Computed values

HfTiCo2Sb2 (space group #160), neutral Co-on-Hf antisite defect, 24-atom cell, from the pure elements; DFT-PBEsol; formation energy: 3.54 eV
GaAlP2 (space group R3m), Ge substituting for P (next to 1 Al and 3 Ga), 1 in 14; DFT-PBE (remark: doubtful: it includes the strain energy of another functional's geometry); energy of substitution: 1.95 eV
LiPtF$_6$ (space group R$\bar{3}$, No. 148), neutral interstitial fluorine (F$_{\mathrm{i}}$), 32-atom cell; rev-vdW-DF2; density of states within about 0.4 eV of the Fermi energy: 0.595 states/eV per atom
orthorhombic tridymite (silica) (space group C222$_1$, No. 20); DFT-PBEsol; unit-cell parameter a: 5.001 Å; lattice constant b: 8.876 Å; c-axis lattice parameter: 8.316 Å; ρ: 2.162 g/cc; mean NN distance: 1.615 Å; shortest nearest-neighbor distance: 1.610 Å; vs experimental value: a = 5.034, b = 8.755, c = 8.212 Å (diffraction, on the paper's own axes), density = 2.26 g/cm³ (α-tridymite)
(100)-oriented FeB-type titanium monosilicide surface, 6.5 Å film; DFT-PBEsol; workfunction: 3.01 eV
Pb4SnSe4Te (space group R3m), (11-20) surface, 4.3 Å film; DFT-PBEsol; ionization potential (IP): 4.65 eV
(10$\bar{1}$0)-oriented 4H-zinc sulfide surface (space group P6$_3$mc, No. 186), 16.7 Å film; PBEsol+D3; calculated E$_g$ (direct): 1.744 eV; vs experimental value: bulk ZnS (4H, P63mc): band gap = 3.85 eV
(001)-oriented orthorhombic dinickel germanide surface, 14.6 Å film; DFT-PBEsol; density of states within about 0.2 eV of the Fermi energy: 0.543 states/eV per atom
thorium hexaboride (space group Pm$\bar{3}$m, No. 221); DFT (r2SCAN); unit-cell parameter a: 4.109 Å; vs experimental value: a = 4.11 Å (cubic)
(101)-oriented epsilon-titanium hydride surface (space group I4/mmm, No. 139), 7.6 Å film; LDA (VWN); density of states within about 0.2 eV of the Fermi energy: 0.597 states/eV per atom
iron phosphorus trisulfide, 2D sheet; RPBE (remark: doubtful: it includes the strain energy of another functional's geometry); enthalpy of formation: -0.16 eV/atom
silicon, neutral oxygen at an interstitial site (O$_{\mathrm{i}}$), 32-atom cell, from the pure elements; SevenNet-0 (machine-learned potential); formation energy: -2.45 eV
(010)-oriented ordered Na$_{0.5}$Li$_{0.5}$Ga$_4$ surface (space group C2/m, No. 12), 8.4 Å film; AM05; calculated band gap: 0.00 eV
Al2O3 (space group R-3), (11-20) surface, 4.8 Å film; DFT-PBEsol; ionization potential (IP): 7.03 eV
(001)-oriented C54-titanium disilicide surface, 10.7 Å film; PBE+rVV10L (remark: doubtful: it includes the strain energy of another functional's geometry); E$_{surf}$: 2.18 J/m2
GeSiCSn (space group R3m), neutral Si vacancy, under -2% of biaxial strain in the (0001) plane (on the ordered crystal's own axes), 28-atom cell; optB88-vdW; density of states within about 0.4 eV of the Fermi energy: 0.166 states/eV per atom
ScSbSTe2 (space group R3m); optB88-vdW; calculated band gap: 0.37 eV
(100)-oriented GaAl$_2$As$_3$ surface (space group I$\bar{4}$m2, No. 119), 10.1 Å film; PBE+D3(BJ) (remark: doubtful: it includes the strain energy of another functional's geometry); E$_{surf}$: 0.96 J/m2
Ti$_2$CuAl (space group Pmmm, No. 47), neutral aluminum antisite on the copper site (Al$_{\mathrm{Cu}}$), 32-atom cell, from the pure elements; WC (remark: doubtful: it includes the strain energy of another functional's geometry); formation energy: -0.67 eV
In$_2$Ga$_4$P$_3$Sb$_3$ (space group Pmm2, No. 25), gallium-site zinc (Zn$_{\mathrm{Ga}}$) (next to 4 Sb), 1 in 8; DFT-PBEsol; energy of substitution: 0.22 eV
α-tin selenide, 2D sheet, 1 layer; DFT (LDA) (remark: doubtful); average electron effective mass: 0.11 m_e
Li (space group Im-3m); DFT-PBEsol; atomic volume: 20.1 Å³ per atom; vs experimental value: volume = 21.05 Å³/atom (20 K, diffraction)
(110)-oriented aluminum antimonide surface, 8.7 Å film; DFT-PBE (remark: doubtful: it includes the strain energy of another functional's geometry); E$_{surf}$: 0.57 J/m2
(100)-oriented In$_2$AlN$_3$ surface (space group Cmc2$_1$, No. 36), 15.3 Å film; PW91 (remark: doubtful: it includes the strain energy of another functional's geometry); E$_{surf}$: 1.50 J/m2
ordered W$_{0.5}$Mo$_{0.5}$Se$_2$ (space group Pmma, No. 51), 2D sheet, 2 layers; PBE+D3(BJ); ionization potential (IP): 5.00 eV
MoFe$_3$ (space group P6$_3$/mmc, No. 194), neutral molybdenum antisite on the iron site (Mo$_{\mathrm{Fe}}$), 24-atom cell; DFT (r2SCAN) (remark: doubtful); density of states within about 0.4 eV of the Fermi energy: 1.104 states/eV per atom; spin polarisation of the electronic states near the Fermi level: -41.02 %; total magnetic moment per cell: 22.54 μ_B; largest on-site spin moment: 2.022 μ_B
ordered Cd$_{0.75}$Hg$_{0.25}$Se (space group R3m, No. 160), neutral selenium antisite on the mercury site (Se$_{\mathrm{Hg}}$), 32-atom cell; DFT-PBEsol; mean outward NN displacement Δr around the defect: 0.032 Å; largest displacement of a host atom: 0.200 Å
Mg3Zn2O5 (space group C2/m); PBE+D3(BJ); average electron effective mass: 0.27 m_e
(11$\bar{2}$0)-oriented LiMoC$_2$ surface (space group R$\bar{3}$m, No. 166), 6.1 Å film; DFT-PBEsol; E$_{surf}$: 1.19 J/m2
(110)-oriented tetragonal silicon disulfide surface (space group I$\bar{4}$2d, No. 122), 9.5 Å film; DFT-PBEsol (remark: doubtful: it includes the strain energy of another functional's geometry); E$_{surf}$: 0.79 J/m2
BaHfTe3 (space group Pnma); DFT-PBEsol; K$_0$: 47 GPa
NbMoS4 (space group Cm), Bi substituting for S (site 1 of 4), 1 in 24; vdW-DF-cx (remark: doubtful: it includes the strain energy of another functional's geometry); energy of substitution: 2.14 eV